{"compound": "HgCdSSe", "space_group": "P3m1", "method": "PBEsol", "lattice constant a [Å]": 4.238, "lattice constant c [Å]": 6.912, "density [g/cm³]": 6.551, "mean distance to the nearest neighbour [Å]": 2.563, "shortest distance from Cd to its first shell of neighbours [Å]": 2.533, "longest distance from Cd to its first shell of neighbours [Å]": 2.618}
{"compound": "CO₂", "space_group": "P6₂22", "method": "r2SCAN", "volume [Å³ per atom]": 8, "lab value": "CO2 (Pa-3): volume 14.82 Å³/atom (150 K, diffraction)"}
{"compound": "Cd", "space_group": "R-3m", "method": "PBEsol", "volume [Å³ per atom]": 21, "lab value": "Cd (P63/mmc): volume 21.59 Å³/atom (diffraction)"}
{"compound": "Sc₃BN₄", "space_group": "I4/mmm", "method": "r2SCAN", "remark": "doubtful: the gap is so narrow that the bands may be crossed or inverted", "calculated band gap [eV]": 0.1}
{"compound": "GeSb2SeTe3", "system": "sheet, -1.2% biaxial strain in its plane", "method": "PBEsol", "remark": "doubtful", "electron affinity [eV]": 4.5}
{"compound": "Sn₂SSe", "system": "sheet", "method": "HSE06@PBE", "ionization potential [eV]": 4.6}
{"compound": "V₅C₂N₃", "space_group": "R-3m", "method": "PBE", "calculated band gap [eV]": 0.0}
{"compound": "SnZrSr₂O₆", "space_group": "Pmm2", "method": "WC", "mean electron effective mass [electron masses]": 0.31}
{"compound": "Sn₂Zr₂S₇Se", "space_group": "P3m1", "system": "at a pressure of 0.5 GPa", "method": "HSE06@PBE", "calculated smallest direct gap [eV]": 2.115}
{"compound": "Y₂GeSnO₇", "space_group": "Cm", "system": "under biaxial strain of -1.5% in the (010) plane", "method": "PBE", "volume [Å³ per atom]": 15}
{"compound": "chalcopyrite ZnSiP₂", "space_group": "I-42d", "method": "RPBE", "hole mass (harmonic mean over directions) [m_e]": 0.275, "lab value": "hole mass 0.4 m_e"}
{"compound": "Hf3ZrO8", "space_group": "P-4m2", "system": "-2% biaxial strain in the (100) plane", "method": "r2SCAN", "lattice constant c [Å]": 10.17, "density [g/cm³]": 9.706, "mean distance to the nearest neighbour [Å]": 2.057, "shortest distance from O to its first shell of neighbours [Å]": 2.042, "longest distance from O to its first shell of neighbours [Å]": 2.089, "strain normal to the (100) plane [%]": 1.604}
{"compound": "Ti2Ru4PtAl3", "space_group": "R3m", "system": "+3% uniaxial strain along [0001]", "method": "r2SCAN+rVV10", "density of states within about 0.2 eV of the Fermi level [states/eV per atom]": 0.333, "energy relative to the unstrained cell [meV/atom]": 10.68, "uniaxial stress, positive in tension [GPa]": 8.162}
{"compound": "WMoO6", "system": "sheet, +1.5% biaxial strain in its plane", "method": "HSE03", "calculated smallest direct gap [eV]": 3.406}
{"compound": "NbTi₂HfN₄", "space_group": "Pmm2", "system": "at a pressure of 6 GPa", "method": "LDA", "density of states within about 0.2 eV of the Fermi level [states/eV per atom]": 0.389}
{"compound": "gamma-AlLiO₂", "method": "LDA", "calculated smallest direct gap [eV]": 4.830}
{"compound": "Al₃P₂As", "space_group": "P3m1", "method": "r2SCAN+D3(BJ)-ATM", "volume [Å³ per atom]": 21}
{"compound": "InGaAl2N4", "space_group": "P-6m2", "system": "at 8 GPa", "method": "r2SCAN", "lattice constant a [Å]": 3.421, "lattice constant c [Å]": 8.764, "density [g/cm³]": 5.505, "mean distance to the nearest neighbour [Å]": 1.975, "shortest distance from In to its first shell of neighbours [Å]": 1.975, "longest distance from In to its first shell of neighbours [Å]": 1.975}
{"compound": "NiPtGeSi", "space_group": "P2₁", "method": "PET-OMat-S (machine-learned potential)", "volume [Å³ per atom]": 14}
{"compound": "MgO", "space_group": "F-43m", "method": "PBE", "formation energy [eV per atom]": -2.6, "lab value": "MgO (Fm-3m): formation enthalpy -601.5 kJ/mol (298.15 K)"}
{"compound": "Ta3WC4", "space_group": "C2/m", "system": "+1.5% biaxial strain in the (001) plane", "method": "PET-OMAD-S (machine-learned potential)", "volume [Å³ per atom]": 11}
{"compound": "Heusler Ru₂MnGe", "method": "PBEsol", "remark": "not the ground state", "net magnetic moment [μB per atom]": 0.8}
{"compound": "SnCrCuS₄", "space_group": "Imma", "method": "PBE", "largest spin moment on one atom [μB]": 3.015}
{"compound": "ZrHf₄C₂N₃", "space_group": "Imm2", "system": "under biaxial strain of +1% in the (001) plane", "method": "PBE", "lattice constant a [Å]": 3.297, "lattice constant b [Å]": 4.635, "lattice constant c [Å]": 16.21, "density [g/cm³]": 11.68, "mean distance to the nearest neighbour [Å]": 2.281, "shortest distance from Zr to its first shell of neighbours [Å]": 2.318}